Simulation summary

Cd2P3Cl (C2/c) / an optimally tuned hybrid with spin-orbit coupling / theoretical energy band gap: 2.4 eV [experimental value: band gap = 1.87 eV (powder)]
HgTl2F2 (I4/mmm) / r²SCAN with spin-orbit coupling / conduction-band-edge spin splitting calculated with r²SCAN: 0.000 meV / valence-band-edge spin splitting calculated with r²SCAN: 0.000 meV / Rashba coupling strength αR at the bottom of the conduction band in r2SCAN: 0.00 eV Å / r2SCAN Rashba coefficient αR at the valence band maximum: 0.00 eV Å / valley splitting Δv of the valence band edge at the r²SCAN level: 0.000 meV
TaSbS2 (P-6m2) / r2SCAN / theoretical energy band gap: 0.0 eV
Chevrel-phase Mo6AgS8 / r²SCAN+rVV10 / largest principal value of ωp: 1.96 eV / plasma frequency anisotropy ωp,max/ωp,mid: 1.2
CuK2RbSi4 (Ama2) / r2SCAN / formation enthalpy: -0.1 eV/atom
Pt2Ta (Immm) / PBEsol / resistivity ρ at 300 K: 12 μΩ·cm
ScGe2 (Cmcm) / PBEsol / total magnetic moment per atom: 0.0 μB per atom
AgHg2Te2I (Cmc21) / r2SCAN / average volume per atom: 36 Å3/atom
Pd4PbTe3 (Imm2) / r²SCAN, for the best-conducting or the mean polarisation / lowest plasmon energy for the electric field along the most conductive direction or averaged over directions: 15.82 eV
SnS2 (Pnnm) / r2SCAN / high-frequency dielectric constant ε∞: 10.20 [experimental value: SnS2 (P-3m1): electronic permittivity = 5.7 (along c, infrared reflectivity)]
Na2PtH4 (I4/mmm), temperature: 600, bands: hse06, doping: 20 / Boltzmann transport with scattering in proportion to the density of states (r²SCAN's bands fitted to HSE06's, with spin-orbit coupling) / n-type Seebeck coefficient S (n = 10²⁰ cm⁻³, T = 600 K, scattering rate ∝ DOS): -98 uV/K / S (p = 10²⁰ cm⁻³, T = 600 K, τ⁻¹ ∝ DOS): 347 uV/K
Mo3NaTe3 (P63/m) / a learned potential, at 300 K with vibrations, on a structure that the potential relaxed and DFT didn't / MLIP atomic volume at 300 K with phonon contributions: 24.17 Å3/atom
RbHgScTe3 (Cmcm) / r2SCAN / calculated density: 5.76 g cm⁻³ / cohesion energy: 3.04 eV/atom
YP2O6F (Cmcm) / HSE06 / theoretical energy band gap: 7.3 eV
MgNaSb (P4/nmm) / r²SCAN+rVV10 with independent particles and r²SCAN+rVV10's gap, where absorption reaches 1 per μm (remark: by direct transitions alone, 0.51 eV above the indirect gap) / photon energy at which the absorption coefficient reaches 1 μm⁻¹: 1.97 eV
CuRbTe (Cmcm) / r²SCAN+rVV10 / total magnetic moment per atom: 0.0 μB per atom
SnPd2Ca (Fm-3m) / r2SCAN / formation enthalpy: -0.7 eV/atom
SnBa2Cs2Te (P21/m) / r2SCAN / total magnetic moment per atom: 0.0 μB per atom
CaHSeI (P63mc) / r²SCAN, static, by perturbation theory / largest static nonlinear optical coefficient d for parallel polarisations: 3.51 pm/V / powder average of the second-order non-linear coefficient d at zero frequency: 1.64 pm/V
Hf2N (P-3m1) / r2SCAN / total magnetic moment per atom: 0.0 μB per atom
InTi2B2 (P-6m2) / r²SCAN+rVV10 / total magnetic moment per atom: 0.0 μB per atom
AlSbO3 (R-3) / an independent-particle absorption spectrum (r²SCAN+rVV10, shifted to G0W0's gap) / theoretical energy of the absorption threshold above the fundamental gap: 0.83 eV
Zn3Ag (P63/mmc) / PET-OMAD, Reuss's bound at 300 K (on a structure that the potential relaxed and DFT didn't) / MLFF Reuss bound on the bulk modulus at T = 300 K: 92 GPa
KBS2O8 (P4/ncc) / r2SCAN / static εr: 5